Computed values

Nb$_5$Se$_4$ (space group I4/m); BEEF-vdW; theoretical band-gap energy 0.00 eV; vs lab value: band gap 0 eV (a metal, no gap)
cubic ScPb2TaO6 (space group Fm-3m), at 3 GPa; DFT-HSE06; theoretical band-gap energy 3.67 eV
C$_4$HN$_5$ (space group P2$_1$/c), under uniaxial strain of +1% in the [100] direction; HSE06+D3(BJ); theoretical band-gap energy 5.19 eV
YScN2 (space group C2/m), -3% uniaxial strain along [010]; DFT-PBEsol; theoretical band-gap energy 0.00 eV
SrCaPt$_6$Al$_4$ (space group P6/mmm), at the lattice parameters of SrCaPt$_6$Ga$_4$; DFT-HSE06; theoretical band-gap energy 0.00 eV
Ni$_2$Fe$_3$Co$_2$ (space group Imm2); DFT-PBEsol; theoretical band-gap energy 0.00 eV
Ti$_3$VN$_2$ (space group Imma); DFT-HSE06; theoretical band-gap energy 0.00 eV
InCu$_3$Se$_2$ (space group C2/m); HISS; theoretical band-gap energy 1.01 eV
rosiaite (PbSb$_2$O$_6$), under uniaxial strain of +1.5% in the [1$\bar{1}$00] direction; DFT (LDA); theoretical band-gap energy 1.81 eV; vs lab value: unstrained PbSb2O6 (P-31m): band gap 3.54 eV (powder, UV-vis diffuse reflectance)
TiGeO$_4$ (space group I$\bar{4}$), at the lattice parameters of SiGeO$_4$; PBEsol+DMFT; theoretical band-gap energy 5.87 eV
MnC18N5H16O4 (space group P-1), +4.5% uniaxial strain along [001]; RS-DDH; theoretical band-gap energy 3.94 eV
SrPd$_2$SnP (space group I4mm), (001) biaxial strain, ε = +2.4%; WC; theoretical band-gap energy 0.00 eV